DFT results

Calculations on Al3CrO6 (space group R3, no. 146) (external pressure of 6 GPa) with DFT (PBE) yield a volume per atom of 8.9 Å³/atom.
Calculations on InGaSe3 (space group R32) with DFT (PBE) yield a ρ_calc of 5.730 g/cm³, a mean nearest-neighbor separation of 2.652 Å, a cell parameter a of 6.806 Å, a unit-cell edge length c of 18.27 Å and a mean bond length between the Se site and its 4 nearest neighbours of 2.721 Å.
With r2SCAN meta-GGA, we obtain for PbZnSiSe4 (space group I-4) an electron band mass of 0.55 m_e.
With DFT (PBEsol), we obtain for MnCuO2 (space group P-1, no. 2) a cell parameter a of 2.845 Å, a unit-cell edge length b of 3.084 Å, a unit-cell edge length c of 5.867 Å, a ρ_calc of 5.595 g/cm³, a mean nearest-neighbor separation of 1.845 Å and a d_min(Mn–first shell) of 1.906 Å. Measurements on MnCuO2 (P-1) find a = 2.88 Å (2 K, neutron powder diffraction, on the paper's own axes). Measurements on MnCuO2 (crednerite, C2/m) find a density of 5.46 g/cm³ (calculated from X-ray cell).
Calculations on SnSi4C5 (space group P3m1) (+2% uniaxial strain along [1-100]) with DFT (PBEsol) yield a volume per atom of 11.6 Å³/atom.
With DFT (PBE), we obtain for CrTaC2 (space group P4/mmm, no. 123) an elastic stiffness c12 of 177.7 GPa, an elastic stiffness c13 of 100.8 GPa, an elastic stiffness c33 of 596.9 GPa, an elastic stiffness c44 of 145.0 GPa and a maximum atom-resolved spin moment of 1.954 μ_B.
With HSE06 hybrid DFT, we obtain for MoVCl6 (space group P-31m, no. 162) (fixed VMoBr6 cell) a net magnetic moment μ of 0.62 μ_B/atom.
Calculations on Al4Mo3Ti3 (space group Amm2, no. 38) with r2SCAN meta-GGA (remark: doubtful: it includes the strain energy of another functional's geometry) yield an E_form of -0.30 eV atom⁻¹.